DFT results

## GaAlBN3 [P3m1]
r²SCAN results
E_form: -0.86 eV per atom

## LiLaGeP2 [Pmmm]
GGA-PBEsol results
density of states within about 0.2 eV of the Fermi energy: 0.293 states/eV per atom

## Ca2ZnN2 [I4/mmm], +1.2% axial strain in the [110] direction
HSE06@PBE results
calculated minimum direct band gap: 1.962 eV
experiment: unstrained Ca2ZnN2 (crystalline Ca2ZnN2, I4/mmm): smallest direct gap 1.9 eV (powder)

## ordered AlTe0.25Se0.5S0.25 [P3m1]
PET-OMat-S+D3(BJ) (machine-learned potential) results
mean atomic volume: 25.1 Å3/atom

## SiC [P63/mmc]
r²SCAN results
mean atomic volume: 8.3 Å3/atom
experiment: SiC (R3m): volume 10.35 Å³/atom (diffraction)

## TaNb3P4 [Pm], +0.5% uniaxial strain along [001]
GGA-PBE results
density of states within about 0.2 eV of the Fermi energy: 0.708 states/eV per atom
total energy per atom referenced to zero strain: 0.283 meV per atom
applied uniaxial stress (σ > 0 for tension): 0.973 GPa

## ordered Ge0.5Si0.5O2 [I-4]
GGA-PBE results
electron effective mass: 0.56 mₑ

## CuAu-I ordered In0.5Ga0.5As [P-4m2], (001)-plane biaxial strain: -1.5%
PET-MAD-S 1.6 (machine-learned potential) results
mean atomic volume: 25.2 Å3/atom

## hexagonal close-packed Mg
PBE+D3 results
remark: without LO-TO splitting
highest-frequency Γ mode without LO–TO splitting: 262 cm^-1
experiment: highest zone-centre phonon 7.23 THz (hcp, 290 K, Γ3+ mode, from force-constant fit to measured phonon data)

## In2MgHfSe4 [P-3m1]
GGA-PBE results
density of states within about 0.2 eV of the Fermi energy: 0.461 states/eV per atom

## Au3Pd5Sn8 [Pm]
MACE-MPA-0 (machine-learned potential) results
remark: without LO-TO splitting
highest-frequency Γ mode without LO–TO splitting: 193 cm^-1

## InScSe2 [I4/mcm]
DFT-LDA results
mean atomic volume: 25.0 Å3/atom

## CrMoN2 [Pmma]
r²SCAN results
remark: doubtful: it includes the strain energy of another functional's geometry
total-energy difference E − E(ordered Cm): 29.35 meV per atom

## ordered Cd0.5Zn0.5S0.5Se0.5 [P3m1]
GGA-PBEsol results
calculated minimum direct band gap: 1.118 eV
experiment: Cd0.5Zn0.5S0.5Se0.5 (wurtzite, P63mc): band gap 2.45 eV (film, 300 K, optical transmission)

## NbAs [I41md], -2.4% biaxial strain in the (001) plane
GGA-PBE results
mean atomic volume: 17.3 Å3/atom
experiment: unstrained NbAs (I41md): volume 17.39 Å³/atom (diffraction)

## HfSi3C4 [P3m1]
GGA-PBEsol results
E_form: -0.11 eV per atom